{"formula": "ZrSiO4", "sg": "I41/amd", "case": "+0.75% biaxial strain in the (001) plane", "xc": "HSE06@PBE", "theoretical energy band gap [eV]": 6.8, "lab value": "unstrained ZrSiO4 (body-centred tetragonal, I41/amd): band gap 6.5 eV (approximate experimental value)"}
{"formula": "Cu3Au-type TiZn3", "case": "fixed TiPd3 cell", "xc": "PBEsol", "theoretical energy band gap [eV]": 0.0}
{"formula": "MgLaYO4", "sg": "I4mm", "case": "at p = 6 GPa", "xc": "B3LYP", "theoretical energy band gap [eV]": 4.6}
{"formula": "Li5Nb4O8", "sg": "F-43m", "case": "fixed Li5V4O8 cell", "xc": "PBE", "remark": "doubtful: a missing or small moment may come from starting with too little spin, or none", "theoretical energy band gap [eV]": 0.0}
{"formula": "MgFBr", "sg": "P63/mmc", "case": "uniaxially strained by +2.4% along [1-100]", "xc": "WC", "theoretical energy band gap [eV]": 3.9}
{"formula": "PbRu3O8", "sg": "Cmmm", "case": "-0.5% biaxial strain in the (001) plane", "xc": "PBE", "theoretical energy band gap [eV]": 0.0}
{"formula": "WSeS (tungsten sulfide selenide)", "sg": "Cm", "case": "(001) biaxial strain, ε = -1%", "xc": "GFN1-xTB (tight binding)", "theoretical energy band gap [eV]": 1.5, "lab value": "WSeS (P3m1): optical gap 1.89 eV (film, 1 layer, 4 K, reflectance contrast and photoluminescence)"}
{"formula": "InAlO3", "sg": "R32", "case": "(10-10) biaxial strain, ε = -3.6%", "xc": "HSE06@PBE", "theoretical energy band gap [eV]": 4.1}
{"formula": "MgLi2In", "sg": "Fm-3m", "xc": "r²SCAN", "theoretical energy band gap [eV]": 0.0}
{"formula": "MnCoSn4", "sg": "I422", "xc": "PBE", "remark": "not the ground state", "theoretical energy band gap [eV]": 0.0}
{"formula": "α-cristobalite silicon(IV) oxide", "sg": "P41212", "xc": "MS2", "theoretical energy band gap [eV]": 6.0, "lab value": "SiO2 (phase not stated): band gap 9.0 eV (300 K)"}
{"formula": "Sc2GaN3", "sg": "P-6m2", "xc": "LDA", "theoretical energy band gap [eV]": 0.8}
{"formula": "Mo3VS2Te6", "sg": "Pmm2", "case": "(010) biaxial strain, ε = +1.5%", "xc": "rev-vdW-DF2", "theoretical energy band gap [eV]": 0.0}
{"formula": "Ta2O5 (ditantalum pentoxide)", "sg": "Pmmn", "case": "(001) biaxial strain, ε = -1.2%", "xc": "PBEsol", "theoretical energy band gap [eV]": 2.4, "lab value": "unstrained Ta2O5 (phase not stated): band gap 3.9 eV"}
{"formula": "ordered MoS1.5Te0.5", "sg": "Pmn21", "xc": "optB86b-vdW", "theoretical energy band gap [eV]": 0.6}
{"formula": "LaPO4 (lanthanum(III) phosphate)", "sg": "P6222", "xc": "PBEsol", "theoretical energy band gap [eV]": 5.2, "lab value": "LaPO4 (P21/c): band gap 8.7 eV"}